DFT results

Formula, Space group, System, observed, Functional, Remark, Formation energy [eV/atom]
O4S3Sn4Te, "I4mm, No. 107", -, -, rev-vdW-DF2, -, -0.82
N4TaZr4, "I4/m, No. 87", -, -, BEEF-vdW, -, -1.44
Al4CoHf2, "Cm, No. 8", -, -, DFT-HSE06, -, -0.19
BaGe3Te4, "Pm, No. 6", -, -, DFT-PBEsol, -, -0.45
Al5As6In2P, "R3m, No. 160", -, -, DFT-PBEsol, -, -0.36
Cu2GeO4Sr, "I-42m, No. 121", -, -, DFT-HSE06, doubtful: it includes the strain energy of another functional's geometry, -1.59
Cd2Si2PAs3, P1, P1 order with 58% unlike pairs, -, DFT-HSE06, doubtful: it includes the strain energy of another functional's geometry, -0.10
Bi2O2Se, "I4/mmm, No. 139", -, "formation enthalpy = -437.7 kJ/mol (298 K, temperature dependence of measured decomposition pressure)", RPA@r2SCAN, -, -1.07
HfTiMo2Si8, P2, -, -, DFT-PBEsol, -, -0.56
La2GeBr2, R-3m, -, -, rVV10, -, -1.67
MnRu5Sn6, "C2/m, No. 12", -, -, DFT-r2SCAN, -, -0.09
BaLi2Si, "P63/mmc, No. 194", -, -, PET-OMAD-S (machine-learned potential), -, -0.26
Fe3Rh, "Pmmn, No. 59", -, -, DFT (LDA), doubtful: it includes the strain energy of another functional's geometry, -0.07
Li2O3Ru, "Immm, No. 71", -, -, MACE-MPA-0 (machine-learned potential), -, -1.62
AuBa4Pt2Zn, "P-6m2, No. 187", -, -, optB88-vdW, doubtful: it includes the strain energy of another functional's geometry, -0.65
LaGeNbO6, P-31c, -, -, DFT-PBEsol, -, -2.67
Cl5Lu2O2, "Cmmm, No. 65", -, -, MACE-MPA-0 (machine-learned potential), -, -1.80
CuAl2PSe2, I-4m2, -, -, DFT-r2SCAN, -, -0.75
Au4Ag4Sn, I4/mmm, -, -, DFT-PBEsol, -, -0.07
N2VZr, "P3m1, No. 156", -, -, LAK, doubtful: it includes the strain energy of another functional's geometry, -1.36
ordered CdS0.625Se0.125Te0.25, "P2/m, No. 10", -, -, DFT-PBEsol, -, -0.41
Ag2Cl6InNa, "R3, No. 146", -, -, MACE-MPA-0 (machine-learned potential), -, -1.10
Mn3Ta4, "I4/mmm, No. 139", -, -, PET-OMat-S (machine-learned potential), -, -0.25
In2Pt, "I4/mcm, No. 140", -, -, SevenNet-0 (machine-learned potential), -, -0.42
Ba2In4IrPt, "Amm2, No. 38", -, -, PET-OMat-S (machine-learned potential), -, -0.51
Ca2UAs2O10, C2/m, -, -, r2SCAN+D3(BJ), -, -2.48
RhAg2Cu3, P3m1, -, -, DFT-r2SCAN, -, 0.15
AsCa, "P63/mmc, No. 194", relaxed from the NiAs structure type, -, DFT-r2SCAN, -, -0.95
AlCu2FeO4, "P312, No. 149", -, -, DFT-r2SCAN, -, -1.78
C4H12F4O2S2Sn2, "P-1, No. 2", -, -, rVV10, -, -0.81
AgCu2Sc2, "I4/mmm, No. 139", -, -, SOGGA, doubtful: it includes the strain energy of another functional's geometry, -0.22
Hf3SeTe2, "C2/m, No. 12", -, -, DFT (LDA), doubtful: it includes the strain energy of another functional's geometry, -0.84